Simulation summary

Ba2ZrSnO6 in P4/mmm by revPBE → calculated direct band gap 2.386 eV [measured: BaZr0.5Sn0.5O3 (alloy, Pm-3m): band gap = 4.2 eV (UV-vis diffuse reflectance at room temperature)]
rock-salt BaS by r2SCAN meta-GGA → calculated direct band gap 2.665 eV [measured: smallest direct gap = 3.94 eV (NaCl type, single crystal, 2 K, direct gap at X point)]
stannite Cu2ZnGeS4 in I-42m by PBEsol+D3(BJ) → calculated direct band gap 0.380 eV [measured: band gap = 2.25 eV (stannite, 300 K, direct)]
ordered W0.5Mo0.5S1.75Se0.25, 2D sheet, +1% equibiaxial in-plane strain by HSE06 hybrid DFT → calculated direct band gap 2.087 eV
ordered Sr0.5Ba0.5TiO3 in P4/mmm, +2% (001) biaxial strain by GGA-PBEsol → calculated direct band gap 1.969 eV [measured: Sr0.5Ba0.5TiO3 (alloy, Pm-3m): smallest direct gap = 3.96 eV (film, optical transmittance)]
ordered WSe1.75Te0.25 in P3m1, (0001) biaxial strain, ε_∥ = -4.5%, ε_⊥ = 0 by PBE0@PBE → calculated direct band gap 2.049 eV
tetragonal PbTiO3, +2.4% (100) biaxial strain by GW (G₀W₀@PBE) → calculated direct band gap 3.929 eV
ordered Cd0.25Zn0.75Te in P-4m2 by GGA-PBE → calculated direct band gap 1.085 eV
Ba3SrNb2O9 in P-3m1 by HSE06@PBE → calculated direct band gap 4.903 eV
PbCaSn2O6 in P4/mmm by GGA-PBE → calculated direct band gap 2.105 eV
KLaHf2O6 in Fm-3m, P = 6 GPa by r2SCAN+D3(BJ) → calculated direct band gap 3.408 eV
ordered Hf0.5Zr0.5O2 in P-4m2 by B3LYP → calculated direct band gap 6.285 eV